PBEsol predicts that rhombohedral Hg₂AsI (R3m) has an atomic volume of 33.4 Å^3/atom.
SevenNet-l3i5 (machine-learned potential) gives HfTi3Si4 (Pmmm) (+1.5% biaxial strain in the (001) plane) an atomic volume of 15.6 Å^3/atom.
MACE-MPA-0 (machine-learned potential) predicts that rhombohedral Ag₄CaAs₂ (R3̄m) has an elastic stiffness coefficient c44 of 19.13 GPa.
PBE predicts that nickeline (nickel monoarsenide) (pressurized to 10 GPa) has an atomic volume of 13.7 Å^3/atom. When NiAs (P63/mmc) at ambient pressure is measured, the volume is 14.07 Å³/atom (diffraction).
PBEsol predicts that orthorhombic Sr₂PbO₄ (strontium orthoplumbate) (Pbam) (uniaxially strained by -0.75% along [100]) has a theoretical minimum direct band gap of 1.679 eV. As measured, unstrained Sr2PbO4 (orthorhombic Pbam) has a band gap of 1.75 eV (powder, 300 K, UV-Vis diffuse reflectance).
LDA predicts that 2H-WSe2 (P63/mmc) (at 1 GPa) has an atomic volume of 19.2 Å^3/atom. In the lab, WSe2 (P63/mmc) at ambient pressure shows a volume of 20.26 Å³/atom (diffraction).
PBE gives tetragonal Nb₅Si₃ (pentaniobium trisilicide) (I4/mcm) (cell parameters taken from Nb₅Ge₃) a near-Fermi-level density of states (DOS, window half-width ≈ 0.4 eV) of 0.451 states/eV per atom.
PBE gives GaB4As5 (Imm2) (at 0.5 GPa) a theoretical minimum direct band gap of 0.458 eV.
revPBE gives rhombohedral InCuC₂O₆ (R3̄) a theoretical minimum direct band gap of 0.407 eV.
SevenNet-l3i5 (machine-learned potential) gives tetragonal SnGeSeTe (P4mm) (uniaxially strained by -1.5% along [100]) a strain energy of 0.416 meV per atom and a σ_uniaxial (tensile > 0) of -0.309 GPa.
PBEsol predicts that In2AlPSb2 (I-4m2) (on the lattice of In2AlAsSb2) has an avg. NN distance r_NN of 2.661 Å and a P-site bond length averaged over the 4 nearest neighbours of 2.627 Å.
LAK predicts that rhombohedral NiRu₃Si₈ (R3̄m) (remark: doubtful: it includes the strain energy of another functional's geometry) has a ΔH_f of -0.18 eV/atom.
PBE+D3(BJ) gives NbMo3S8 (Imm2) (+2.4% biaxial strain in the (010) plane, other dimensions held) (remark: doubtful) a near-Fermi-level density of states (DOS, window half-width ≈ 0.4 eV) of 0.234 states/eV per atom.
SevenNet-l3i5 (machine-learned potential) gives MgTi2O5 (Pmmn) an atomic volume of 12.6 Å^3/atom. As measured, MgTi2O5 (Cmcm) has a volume of 11.37 Å³/atom (diffraction).
PBEsol gives tetragonal lead titanium oxide (biaxial ε_∥ = +2%, (110) plane) (remark: without LO-TO splitting) a highest optical phonon frequency at Γ of 679 1/cm. In the lab, unstrained PbTiO3 (tetragonal, P4mm) shows a highest zone-centre phonon of 794 cm⁻¹ (single crystal, A1(LO3) mode, Raman).
PBEsol predicts that hexagonal Be (beryllium) (P6₃/mmc) (biaxial ε_∥ = +0.8%, (0001) plane) has an atomic volume of 8.0 Å^3/atom. When unstrained Be (P63/mmc) is measured, the volume is 8.11 Å³/atom (diffraction).
PBE+D3(BJ) predicts that hexagonal WSSe (P6̄m2) has a theoretical energy band gap of 0.84 eV. When WSSe (P3m1) is measured, the optical gap is 1.9 eV (film, 1 layer, 0 K, photoluminescence).
PBE gives cubic double perovskite caesium silver indium bromide an atomic volume of 35.2 Å^3/atom.
r2SCAN gives orthorhombic HgMg₇Se₆Te₂ (Amm2) (remark: doubtful: it includes the strain energy of another functional's geometry) a ΔH_f of -1.20 eV/atom.
rVV10 gives orthorhombic HfGeTa₂O₈ (Pmm2) a reciprocal of the direction-averaged inverse hole effective mass of 1.758 m0.
SevenNet-l3i5 (machine-learned potential) gives orthorhombic Ti₂Sc₃N₃O₄ (Immm) (remark: without LO-TO splitting) a highest optical phonon frequency at Γ of 832 1/cm.
HSEsol predicts that trigonal MoW₃Se₄Te₄ (P3m1) has a theoretical energy band gap of 0.56 eV.
MACE-MPA-0 (machine-learned potential) predicts that monoclinic Al₂GaInAsSb₃ (Pm) (uniaxial [010] strain of +2%, laterally clamped) has a strain energy of 2.806 meV per atom and a σ_uniaxial (tensile > 0) of 1.500 GPa.
PBEsol predicts that orthorhombic CuLiO (Cmme) (remark: without LO-TO splitting) has a highest optical phonon frequency at Γ of 716 1/cm.